PdNi₃Mn₄ (Im3̄m), at a pressure of 4 GPa | PBE | net magnetization 0.0 μB/atom
Fe8Co7Ni (P4/mmm), at 6 GPa | PBE (remark: doubtful) | net magnetization 2.2 μB/atom
α-MnTe (P6₃/mmc), +1.6% (0001) biaxial strain | HSE06 | net magnetization 0.0 μB/atom
spinel Cr₂ZnSe₄, -2.4% uniaxial strain parallel to [111] | HSEsol | net magnetization 0.9 μB/atom [lab value: unstrained Cr2ZnSe4 (spinel, Fd-3m): saturation moment per atom 0.8571 μB (2 K, magnetisation)]
NbTiO₄ (I4̄m2) | rSCAN | net magnetization 0.1 μB/atom
CrO (P4₂/mmc), -0.8% (001) biaxial strain | r2SCAN | net magnetization 0.0 μB/atom
Ni₄Pt₄CoFe₃ (Pmm2), +2% strain along [100], no Poisson relaxation | PBEsol | net magnetization 1.3 μB/atom
Bi2RuFeO6 (R3), +1.2% biaxial strain in the (0001) plane | PBE (remark: not the ground state; doubtful) | net magnetization 0.4 μB/atom
VTiCN (P3m1), cell parameters taken from TiNbCN | PBE | net magnetization 0.3 μB/atom
Co₆WNb (P6̄m2) | PBEsol (remark: doubtful) | net magnetization 0.0 μB/atom
Bi2Co2Ga2O9 (Pbam) | PBE+U | net magnetization 0.0 μB/atom
Pd₂Fe₃ (Fmmm), cell parameters taken from Fe₃Co₂ | TPSS | net magnetization 1.4 μB/atom
Mn₂ZnTe₃ (P3̄m1) | r2SCAN | net magnetization 0.0 μB/atom
NiAs-type CrSb (P63/mmc), +2.4% biaxial strain in the (10-10) plane | WC | net magnetization 1.4 μB/atom
CuF₂, two-dimensional structure, cell parameters taken from AgF₂ | PBEsol | net magnetization 0.3 μB/atom
Mn₂Ba₂Sb₂O (P6₃/mmc), -1% (0001) biaxial strain | AM05 | net magnetization 1.4 μB/atom
VHfS₄, two-dimensional structure, biaxial strain ε_∥ = +2% | MS2 | net magnetization 0.2 μB/atom
Bi₄Mn₂AlCa (Pmm2) | r2SCAN | net magnetization 0.0 μB/atom
CoIrRu (Imm2), -2.4% uniaxial strain parallel to [001] | PBEsol | net magnetization 0.3 μB/atom
Fe₂NaO₃ (P3̄m1), +1.5% uniaxial strain parallel to [11̄00] | PBEsol (remark: not the ground state) | net magnetization 1.5 μB/atom
Ni₂Co₅SiGe₃ (P6̄m2), at a pressure of 6 GPa | PBEsol | net magnetization 0.2 μB/atom
α-Fe, +4.5% equibiaxial strain in (111), other strain components zero | WC | net magnetization 2.2 μB/atom [lab value: unstrained Fe (Im-3m): saturation moment per atom 2.22 μB (from saturation magnetisation)]
FeCuC₂O₆ (R3̄) | PBE+D2 | net magnetization 0.5 μB/atom
RuWO5 (I4mm), on the lattice of SnWO5 | HSE06 | net magnetization 0.6 μB/atom